DFT results

DFT (PBEsol) run on tetragonal InZnTi₂ [P4/mmm] finished: B_0 = 116 GPa
DFT (r2SCAN) run on monoclinic Ga₃Ba₃N₅ [C2/c] finished: B_0 = 85 GPa
r2SCAN+rVV10 run on monoclinic In₆Se₇ [P2₁/m] finished: B_0 = 42 GPa
DFT (r2SCAN) run on Sr4ZnIr3O12 [P-1] finished: B_0 = 168 GPa
DFT (r2SCAN) run on orthorhombic Ti₂S [Pnnm] finished: B_0 = 157 GPa
r2SCAN+U run on monoclinic Ni₃Mo₂O₁₁Te [C2/m] finished: B_0 = 106 GPa
DFT (r2SCAN) run on C14 Laves phase Fe₂Ti [P6₃/mmc] finished: B_0 = 146 GPa; vs measured: bulk modulus = 193 GPa (powder, energy-dispersive XRD in diamond anvil cell)
DFT (r2SCAN) run on tetragonal IrCs₄O₅ [I4] finished: B_0 = 27 GPa
DFT (r2SCAN) run on tau-Al₃Co₂₀B₆ finished: B_0 = 213 GPa
DFT (r2SCAN) run on ternary skutterudite Rh₂Ge₃S₃ finished: B_0 = 122 GPa
DFT (r2SCAN) run on Sc2In2Se [R-3m] finished: B_0 = 62 GPa
r2SCAN+rVV10 run on tetragonal SnBeSb₂ [I4̄2d] finished: B_0 = 54 GPa
r2SCAN+rVV10 run on hexagonal InCuPr [P6̄2m] finished: B_0 = 76 GPa
DFT (r2SCAN) run on Mn5Si3-type Y₅Si₃ finished: B_0 = 75 GPa
r2SCAN+rVV10 run on TiVSnC [P63mc] finished: B_0 = 151 GPa
DFT (r2SCAN) run on orthorhombic InGd₂SbO₇ [Imma] finished: B_0 = 176 GPa